formula, symmetry, method, remark, result, experiment
PuNi2Al, #166, r2SCAN meta-GGA, -, density 10.24 g/cm³; cohesive energy 4.32 eV/atom; states at Fermi level 0.485 per eV per atom, -
HfPd, #51, r2SCAN+rVV10, -, density 13.19 g/cm³; energy above competing phases 62 meV/atom; cohesive energy 6.19 eV/atom; states at Fermi level 0.77 per eV per atom, -
"TiN on 2.1 nm HfO2 and 0.5 nm SiO2, cap plane with 1 Y, oxygen plane with 3 N, contact plane with 4 Mo", -, PBEsol rigid separation, -, work of separation 7.70 J/m², -
CaAuPb(100) surface, #62, r2SCAN meta-GGA, -, work function 2.81 eV, -
TbPtSn, #62, r2SCAN meta-GGA, -, formation energy -1.18 eV per atom, -
Ba2DyBiO6, #225, r2SCAN meta-GGA, 4f moments left out, magnetic moment 0.00 μB per atom, -
TlBi(PO4)2, #119, r2SCAN meta-GGA, -, formation energy -1.88 eV per atom, -
BaCu3Se3, Cmcm, r2SCAN meta-GGA, -, density 6.08 g/cm³; energy above competing phases 39 meV/atom; cohesive energy 3.83 eV/atom; states at Fermi level 0.47 per eV per atom, -
H2Si2O3, P321, r2SCAN+rVV10, -, volume 14.3 Å³ per atom, H2Si2O3 (R-3): volume 13.20 Å³/atom (diffraction)
SrThSc2Si2, #129, r2SCAN meta-GGA, the magnetic order is undecided, magnetic moment 0.00 μB per atom, -
La3Pd4, #148, r2SCAN+rVV10, -, formation energy -0.84 eV per atom, -
H3C–Si(O)(O)–Si–NH2 dimers at −1.5% strain, -, DFT (PBE), -, strain and crowding energy 1.04 eV per dimer; ionisation energy 3.71 eV, -
RhCu4Zn, #65, DFT (PBE), -, computed band gap 0.00 eV, -
ScPS(001) surface, #64, r2SCAN meta-GGA, -, surface energy 0.37 J/m², -
Ni2Si, #189, r2SCAN meta-GGA, -, magnetic moment 0.00 μB per atom, -
Al5Ge2O4(AsO4)5, #1, r2SCAN meta-GGA, -, volume 13.7 Å³ per atom, -
NaCaP, F-43m, HSE06 hybrid DFT, -, computed least direct gap 2.76 eV, -
"ZnTe, doped with 10^18.5 cm⁻³ Na, grown at 830 °C with anion share 0.67 and 10^−1 bar of hydrogen, annealed at 450 °C", -, VASP (PBEsol), -, log10 of the holes per cm³ 18.80; log10 of the solubility per cm³ 18.79; supersaturation -0.0666 eV, -
Ru3P2, #164, r2SCAN meta-GGA, -, density 8.81 g/cm³; cohesive energy 5.69 eV/atom; states at Fermi level 0.443 per eV per atom, -
LiSmS2, #166, r2SCAN meta-GGA, -, density 4.28 g/cm³; energy above competing phases -11 meV/atom, -
Na2ZrCl6, #148, r2SCAN+rVV10, -, volume 25.5 Å³ per atom, -
"W–18Mo–2Re strained −0.5% glide, +1% normal", -, PBE in a virtual crystal, counted from the easy core, energy of the hard core 120 meV per b, -
YPt2Pb, #194, r2SCAN+rVV10, -, computed band gap 0.00 eV, -
La2Os2I, #187, r2SCAN meta-GGA, -, volume 29.2 Å³ per atom, -